With DFT (PBEsol), we obtain for Co3RhRu4 (space group Pmm2) (+1% (001) biaxial strain) a unit-cell edge length a of 2.662 Å, a unit-cell edge length b of 4.155 Å, a length of lattice vector c of 8.961 Å, a mass per unit volume of 11.46 g/cm^3, an average nearest-neighbor distance of 2.553 Å and a min. Co–1NN distance of 2.531 Å. Calculations on Ga2EuS2Se2 (space group Pm) (+3% (001) biaxial strain) with DFT (PBE) yield a unit-cell edge length a of 6.301 Å, a unit-cell edge length b of 11.02 Å, a length of lattice vector c of 6.194 Å, a mass per unit volume of 4.605 g/cm^3, an average nearest-neighbor distance of 2.477 Å and a min. Se–1NN distance of 2.427 Å. Calculations on ordered SnSe0.5Te0.5 (space group Cm) with DFT (PBEsol) yield a unit-cell edge length a of 13.66 Å, a unit-cell edge length b of 6.132 Å, a length of lattice vector c of 8.642 Å, a mass per unit volume of 6.441 g/cm^3, an average nearest-neighbor distance of 2.990 Å and a β (conventional cell) of 108.4 deg. Calculations on InSc2N3 (space group C2/m) with DFT (PBEsol) yield a unit-cell edge length a of 14.00 Å, a unit-cell edge length b of 3.220 Å, a length of lattice vector c of 6.388 Å, a mass per unit volume of 5.856 g/cm^3, an average nearest-neighbor distance of 2.232 Å and a β (conventional cell) of 103.6 deg. Calculations on Hf2ZrNb2N5 (space group Immm) (+2.25% biaxial strain in the (001) plane) with DFT (PBEsol) yield a unit-cell edge length a of 3.219 Å, a unit-cell edge length b of 4.552 Å, a length of lattice vector c of 15.53 Å, a mass per unit volume of 10.28 g/cm^3, an average nearest-neighbor distance of 2.222 Å and a min. N–1NN distance of 2.203 Å. Calculations on CrNbGe (space group P-62m) (+4.5% axial strain in the [0001] direction) with DFT (PBEsol) yield a unit-cell edge length a of 6.591 Å, a length of lattice vector c of 3.473 Å, a mass per unit volume of 8.294 g/cm^3, an average nearest-neighbor distance of 2.507 Å, a min. Cr–1NN distance of 2.404 Å and a largest Cr–ligand distance in the first coordination shell of 2.931 Å. With DFT (PBE), we obtain for anatase TiO2 (space group I41/amd) (at 8 GPa) a unit-cell edge length a of 3.779 Å, a length of lattice vector c of 9.411 Å, a mass per unit volume of 3.948 g/cm^3, an average nearest-neighbor distance of 1.926 Å, a min. O–1NN distance of 1.926 Å and a largest O–ligand distance in the first coordination shell of 1.980 Å. In the lab, TiO2 (anatase, I41/amd) at ambient pressure shows a = 3.8 Å (XRD) and a density of 3.9 g/cm³ (theoretical density). With PBE+U, we obtain for BaSrFeF6 (space group Aea2) a unit-cell edge length a of 5.964 Å, a unit-cell edge length b of 5.968 Å and a length of lattice vector c of 17.36 Å. Calculations on In3AlN2As2 (space group Pm) (-2.25% axial strain in the [100] direction) with DFT (PBEsol) yield a unit-cell edge length a of 5.054 Å, a unit-cell edge length b of 3.667 Å, a length of lattice vector c of 8.100 Å, a mass per unit volume of 6.077 g/cm^3, an average nearest-neighbor distance of 2.182 Å and a min. Al–1NN distance of 1.875 Å. Calculations on AuCuSn2 (space group P-3m1) (+1.5% uniaxial strain along [1-100]) with DFT (PBEsol) yield a unit-cell edge length a of 4.268 Å, a length of lattice vector c of 5.226 Å, a mass per unit volume of 10.16 g/cm^3, an average nearest-neighbor distance of 2.666 Å, a min. Cu–1NN distance of 2.613 Å and a largest Cu–ligand distance in the first coordination shell of 2.732 Å. In experiments on unstrained AuCuSn2 (P-3m1), a = 4.26, c = 5.269 Å (single crystal, X-ray diffraction). With DFT (PBEsol), we obtain for a sheet of VSnSe4 a unit-cell edge length a of 3.464 Å, a unit-cell edge length b of 6.573 Å, an average nearest-neighbor distance of 2.521 Å, a vertical distance between the top and bottom atoms of 3.123 Å, a min. Se–1NN distance of 2.469 Å and a largest Se–ligand distance in the first coordination shell of 2.723 Å. Calculations on α-Ge3N4 with DFT (PBE) yield a unit-cell edge length a of 8.303 Å, a length of lattice vector c of 6.004 Å, a mass per unit volume of 5.075 g/cm^3, an average nearest-neighbor distance of 1.852 Å and a shortest interatomic distance involving Ge of 1.844 Å. Measurements on Ge3N4 (P31c) find a = 8.196, c = 5.93 Å (α) and a density of 5.25 g/cm³ (α).